[LAK] palladium monogermanide [P63/mmc, hexagonal] (remark: doubtful: it includes the strain energy of another functional's geometry): formation energy from the elements = -0.18 eV atom⁻¹
[DFT (LDA)] NbSn2S5Se [P3m1, trigonal], uniaxial ε_[11-20] = -2.25%, ε_⊥ = 0: N(E) within ~0.2 eV of E_F = 0.267 states/eV per atom
[DFT-PBEsol] D022 VAl3 [I4/mmm]: N(E) within ~0.2 eV of E_F = 0.253 states/eV per atom, average v_F = 2.080 10⁵ m/s
[DFT-HSE06] Ca4As2HBr [R3m, rhombohedral], R3m configuration, 20% heteroatomic pairs: calculated band gap = 2.03 eV
[DFT-r2SCAN] K2MnS2 [Ibam, orthorhombic], uniaxial [100] strain of +0.75%: direction-averaged hole mass m_h (harmonic mean) = 1.140 m₀, largest single-site spin moment (m_max) = 4.344 Bohr magnetons, ΔE vs. the undeformed cell = 0.087 meV/atom, uniaxial tensile stress (negative in compression) = 0.172 GPa; vs experiment: unstrained K2MnS2 (orthorhombic K2MnS2 type, Ibam): ordered moment = 2.279 μB (single crystal, for Mn, 4 K, single-crystal neutron diffraction)
[HISS] Sc8AsP3Te4 [R-3m, rhombohedral]: V/N = 21.9 Å³ per atom
[HSEsol] Rb2LaReN4 [I-4, tetragonal]: calculated band gap = 2.75 eV
[DFT-PBEsol] Y3Al5O12 garnet: calculated direct band gap = 4.506 eV; vs experiment: band gap = 6.5 eV
[DFT-PBEsol] FrRbMnF5 [Pmmm, orthorhombic]: polycrystalline shear modulus in the Voigt-Reuss-Hill approximation = 11.69 GPa, polycrystalline Young's modulus (Hill) = 29.95 GPa, largest single-site spin moment (m_max) = 3.282 Bohr magnetons, polycrystalline Poisson's ratio ν (Hill average) = 0.281, isotropic aggregate V_P = 2.870 km s⁻¹, polycrystalline transverse sound velocity = 1.585 km s⁻¹
[rVV10] C9H7N3OSe [P-1] (remark: doubtful): CBM effective mass = 5.08 m₀
[DFT-HSE06] SrCd2YTe4 [P2/m, monoclinic]: N(E) within ~0.2 eV of E_F = 0.439 states/eV per atom, polycrystalline shear modulus in the Voigt-Reuss-Hill approximation = 14.57 GPa, polycrystalline Young's modulus (Hill) = 38.67 GPa, polycrystalline Poisson's ratio ν (Hill average) = 0.327, isotropic aggregate V_P = 3.102 km s⁻¹, polycrystalline transverse sound velocity = 1.574 km s⁻¹
[MS1] PoCl2 [Fm-3m, cubic]: formation energy from the elements = 0.06 eV atom⁻¹
[MS2] gallium orthovanadate [Cmmm, orthorhombic], constrained to the GaTaO4 lattice: calculated direct band gap = 0.721 eV
[DFT-PBEsol] PtIn3 [I4/mmm, tetragonal]: formation energy from the elements = -0.04 eV atom⁻¹
[DFT-HSE06] RbNiO6I [P312, trigonal], at a pressure of 1.5 GPa: V/N = 14.8 Å³ per atom
[DFT-PBEsol] Sr2Ir [I4/mcm, tetragonal]: V/N = 28.8 Å³ per atom
[revTPSS] HfRuRhIn [P-43m, cubic] (remark: doubtful: it includes the strain energy of another functional's geometry): formation energy from the elements = -0.69 eV atom⁻¹
[PET-OMat-S+D3(BJ) (machine-learned potential)] Na4HgP2 [R-3m, rhombohedral], uniaxial [0001] strain of -1.5%: ΔE vs. the undeformed cell = 1.190 meV/atom, uniaxial tensile stress (negative in compression) = -1.026 GPa
[BLYP] Cd5SnSe4Te2 [Pmm2]: N(E) within ~0.4 eV of E_F = 0.303 states/eV per atom
[DFT-r2SCAN] Cd2ZnSe2Te [P3m1]: formation energy from the elements = -0.70 eV atom⁻¹
[PET-OMAD-S (machine-learned potential)] Y4SnPTe2 [Imma, orthorhombic]: polycrystalline shear modulus in the Voigt-Reuss-Hill approximation = 35.68 GPa, polycrystalline Young's modulus (Hill) = 90.95 GPa, polycrystalline Poisson's ratio ν (Hill average) = 0.274, isotropic aggregate V_P = 4.424 km s⁻¹, polycrystalline transverse sound velocity = 2.466 km s⁻¹, Debye temperature (elastic) = 272.8 K
[DFT-r2SCAN] MgSc2SiN4 [I-42m], on the lattice of MgGa2SiN4: direction-averaged hole mass m_h (harmonic mean) = 2.378 m₀, polycrystalline shear modulus in the Voigt-Reuss-Hill approximation = 27.28 GPa, polycrystalline Young's modulus (Hill) = 78.87 GPa, elastic stiffness coefficient c11 = 317.1 GPa, elastic stiffness coefficient c12 = 239.0 GPa
[SOGGA11] NbSn2 [Fddd, orthorhombic], (001) biaxial strain, ε = +1.6%: N(E) within ~0.4 eV of E_F = 0.544 states/eV per atom
[DFT-PBEsol] MnAg3 [I4/mmm, tetragonal] (remark: not the ground state): softest optical mode frequency at q = 0 (negative if unstable) = 84.16 cm^-1